LiNbO2 (P63/mmc, no. 194), [1-100] axis strained uniaxially by +3% by DFT-LDA → calculated band gap 1.35 eV
C15H10O2 (P-1), at 1.5 GPa by r²SCAN0 → calculated band gap 3.08 eV
Ga2TeSe4 (C2/m, no. 12) by r²SCAN+D3(BJ) → calculated band gap 1.27 eV
CdAl2Se4 (I-4, no. 82), fixed CdAl2S4 cell by HSE06@PBE → calculated band gap 3.28 eV; vs measured: unstrained CdAl2Se4 (I-4): band gap = 3.07 eV (single crystal, 85 K, transmittance and reflectance)
LuHBrI (P-3m1, no. 164), P-3m1-type order, 10% pairs of dissimilar atoms by HSE06+D3 → calculated band gap 4.16 eV
Hf4Ni3 (P6/mmm, no. 191), fixed Ta4Ni3 cell by BEEF-vdW → calculated band gap 0.00 eV
InGa4P4Sb (Imm2, no. 44), (001) biaxial strain, ε = +2% by PBEsol+D3(BJ) (remark: doubtful: the gap is so narrow that the bands may be crossed or inverted) → calculated band gap 0.11 eV
GaAl4SbAs4 (Imm2, no. 44) by DFT (PBEsol) → calculated band gap 0.81 eV
La2AgHg (Fm-3m) by DFT (PBEsol) → calculated band gap 0.00 eV
CaSnSb2O8 (C2/m, no. 12), fixed SrSnSb2O8 cell by DFT (r2SCAN) → calculated band gap 1.94 eV
tetragonal CHN by N12 → calculated band gap 6.84 eV
BeMg3S2Se2 (R3m, no. 160) by DFT (r2SCAN) → calculated band gap 3.42 eV
Cs4Mg2Cd2Sb3P (Fmm2, no. 42), P = 1.5 GPa by PBE0 → calculated band gap 1.57 eV
HfTiCSi (Pm), +1% biaxial strain in the (100) plane by DFT (r2SCAN) → calculated band gap 0.00 eV
Pb7Se3Te4 (R-3m, no. 166), [0001] axis strained uniaxially by +1.6% by TM → calculated band gap 0.59 eV
SrMg2P2O8 (R3m, no. 160) by hybrid DFT (HSE06) → calculated band gap 5.37 eV
NiZrGeAs (P4/nmm, no. 129), P = 8 GPa by DFT (r2SCAN) → calculated band gap 0.00 eV
MnAl6 (Cmcm), -0.8% uniaxial strain along [010] by DFT (r2SCAN) → calculated band gap 0.00 eV; vs measured: unstrained MnAl6 (Cmcm): band gap = 0 eV (metallic, no gap)
Cu2ZnSnS4 (Fmm2, no. 42) by B3PW91 → calculated band gap 1.47 eV
In6Rh2Pt (P-3m1, no. 164) by PBEsol+DMFT → calculated band gap 0.00 eV
Ce2CN2O2 (P-3m1, no. 164), fixed Sm2CN2O2 cell by LDA+U → calculated band gap 0.00 eV
Fe4Cd3Ge (P4/mmm) by PBEsol+SOC → calculated band gap 0.00 eV
Cu5Zn4Ga (P4/mmm, no. 123), fixed Cu5Zn4Sn cell by DFT (PBEsol) → calculated band gap 0.00 eV
HfWN2 (P-6), +1.6% biaxial strain in the (10-10) plane, other dimensions held by sX-LDA → calculated band gap 0.00 eV
GeSc2S2Te2 (Imm2, no. 44), [010] axis strained uniaxially by +1.5% by PBE0 → calculated band gap 0.76 eV
C34H44 (P-1) by GW (G₀W₀@r²SCAN) → calculated band gap 3.33 eV
C16H16N2Se4 (P-1, no. 2), fixed C16H16N2S4 cell by vdW-DF3-opt1 → calculated band gap 1.20 eV
TaNbVWTe8 (Cm, no. 8), (100) biaxial strain, ε = +4.5% by optB88-vdW → calculated band gap 0.00 eV
TiAlB4 (P6/mmm, no. 191), (11-20) biaxial strain, ε = +3% by rMS-RPBEl → calculated band gap 0.00 eV
LiNbFeSn (F-43m, no. 216), (001) biaxial strain, ε = -0.5% by hybrid DFT (HSE06) → calculated band gap 1.21 eV
CrV3P4 (Pm), -1% biaxial strain in the (001) plane by HSEsol → calculated band gap 0.00 eV
Ir5Ni (Cmmm, no. 65) by HSEsol → calculated band gap 0.00 eV